HfIr5Al4 [P4/mmm] (+0.75% uniaxial strain along [001]) was studied in LDA, where its density of states within about 0.2 eV of the Fermi level equals 0.229 states/eV per atom.
Within HSE06, BaAgIn6 [P4/mmm] is found to have a density of states within about 0.2 eV of the Fermi level of 0.226 states/eV per atom.
YZnAl4 [F-43m] (on the lattice of YMgAl4) was studied in AM05, where its density of states within about 0.2 eV of the Fermi level equals 0.691 states/eV per atom.
LaAgO [P4/nmm] was studied in MACE-MPA-0 (machine-learned potential) (remark: without LO-TO splitting), where its highest zone-center phonon equals 404 cm⁻¹.
TaV$_2$Ni$_6$Cd$_3$ [Cmmm] was studied in HISS+SOC, where its volume equals 14 Å³ per atom.
Within PBEsol, Eu$_4$Sb$_2$O [I4/mmm] ((001) in-plane biaxial strain of +0.8%) (remark: doubtful: the average over energy may be far from the value at the Fermi level itself, and can even change the other way) is found to have a density of states within about 0.2 eV of the Fermi level of 1.151 states/eV per atom.
Sr$_2$Mg$_2$ZnAu$_3$In$_4$ [Cm] was studied in SevenNet-l3i5 (machine-learned potential), where its lowest optical phonon at the zone centre (negative if imaginary) equals 27.76 cm⁻¹.
Within GW (G₀W₀@PBEsol), SnPtS4 [P3m1] (-2% biaxial strain in the (0001) plane) is found to have a calculated smallest direct gap of 2.222 eV.
A 2D form of HfZrTi$_2$Se$_8$ (uniaxially strained in-plane by +0.5%, normal to a shortest lattice vector) was studied in PBEsol, where its energy relative to the unstrained cell equals 0.109 meV/atom and its uniaxial stress, positive in tension equals 0.350 N/m.
Cd$_2$Zn$_3$Se$_3$Te$_2$ [R3m] (at a pressure of 0.5 GPa) was studied in HSE06, where its calculated band gap equals 0.9 eV.
Within rVV10, CIN [Pmmn] (at a pressure of 1.5 GPa) is found to have a volume of 23 Å³ per atom.
HfWMn4 [F-43m] was studied in PBEsol+DMFT, where its largest lasting moment of a d shell in the paramagnet equals 0.658 μB, its largest instantaneous moment of a d shell equals 2.109 μB and its mass enhancement of the quasiparticles equals 1.605.
Within r2SCAN, Ag$_2$CuPS$_4$ [Ama2] is found to have a formation energy of -0.3 eV per atom.
ScRh$_4$In$_3$ [R$\bar{3}$m] was studied in MACE-MPA-0 (machine-learned potential), where its lowest optical phonon at the zone centre (negative if imaginary) equals 86.09 cm⁻¹.
Within rev-vdW-DF2, TaPtS$_2$Se$_2$ [P2/m] (at a pressure of 8 GPa) is found to have a density of states within about 0.2 eV of the Fermi level of 0.514 states/eV per atom.
Within HSE06, Ca$_2$MgPd$_4$Al$_3$ [P$\bar{4}$m2] is found to have a calculated band gap of 0.0 eV.
WP$_2$ [I4/mcm] was studied in r2SCAN, where its volume equals 15 Å³ per atom. Experiment gives WP2 (Cmc21) a volume of 14.64 Å³/atom (diffraction).
Ir3RhAl4 [P2/m] was studied in PBEsol, where its density of states within about 0.2 eV of the Fermi level equals 0.522 states/eV per atom.
Within ωB97X, SrHOF [P6$_3$mc] is found to have a calculated smallest direct gap of 11.39 eV.
YFe2Al2 [I4/mmm] (spins ferromagnetic) was studied in AM05, where its density of states within about 0.4 eV of the Fermi level equals 1.051 states/eV per atom, its spin polarisation near the Fermi level equals -26.75 % and its largest spin moment on one atom equals 0.720 μB.
WNi$_2$ [Cmcm] ((001) in-plane biaxial strain of -1%) was studied in r2SCAN, where its density of states within about 0.2 eV of the Fermi level equals 0.707 states/eV per atom, its energy relative to the unstrained cell equals 4.511 meV/atom and its mean in-plane stress, positive in tension equals -5.836 GPa.
Rh$_6$AgAuZn$_4$ [I4/mmm] was studied in PET-OMat-S (machine-learned potential), where its lowest optical phonon at the zone centre (negative if imaginary) equals 65.41 cm⁻¹.
Ti3PtAu2 [P4/mmm] (on the lattice of Sc3PtAu2) was studied in PBEsol, where its density of states within about 0.2 eV of the Fermi level equals 1.762 states/eV per atom.
InNi$_7$O$_{12}$ [Im$\bar{3}$] was studied in PBEsol, where its density of states within about 0.4 eV of the Fermi level equals 0.713 states/eV per atom, its spin polarisation near the Fermi level equals 1.87 % and its largest spin moment on one atom equals 0.049 μB.
Nb$_6$MoCo$_5$ [Immm] was studied in PBEsol, where its density of states within about 0.4 eV of the Fermi level equals 1.015 states/eV per atom, its spin polarisation near the Fermi level equals 4.98 % and its largest spin moment on one atom equals 1.343 μB.
Within r2SCAN, NaZnP [P$\bar{6}$m2] is found to have an elastic constant C13 of 3.90 GPa, an elastic constant C33 of 56.46 GPa, an elastic constant C44 of 7.15 GPa and a Poisson's ratio (Hill average) of 0.279.
Within MACE-MPA-0 (machine-learned potential), Co$_3$Pt$_2$PdNi$_2$ [Pmmm] (uniaxial [001] strain of +2.4%, laterally clamped) is found to have an energy relative to the unstrained cell of 6.664 meV/atom and a uniaxial stress, positive in tension of 6.722 GPa.
Zr$_4$SiCdC$_2$ [P$\bar{6}$m2] was studied in r2SCAN, where its reflectance at 589 nm equals 53.52 %, its refractive index at 589 nm equals 2.742, its extinction coefficient at 589 nm equals 3.098, its refractive index at 193 nm equals 2.097 and its extinction coefficient at 193 nm equals 2.248.
Sr$_8$Ir$_4$CoPt$_3$ [R3m] was studied in HSE06, where its magnetic moment equals 0.1 μB per atom.
Within PBEsol, Ti$_4$GaSn [P$\bar{6}$m2] is found to have a density of states within about 0.2 eV of the Fermi level of 1.018 states/eV per atom.
Mg$_3$CdBeSeTe$_4$ [Cm] was studied in PBEsol, where its calculated smallest direct gap equals 1.472 eV.
Cd3S2Se [R3m] was studied in Stillinger-Weber (force field), where its bulk modulus equals 58 GPa.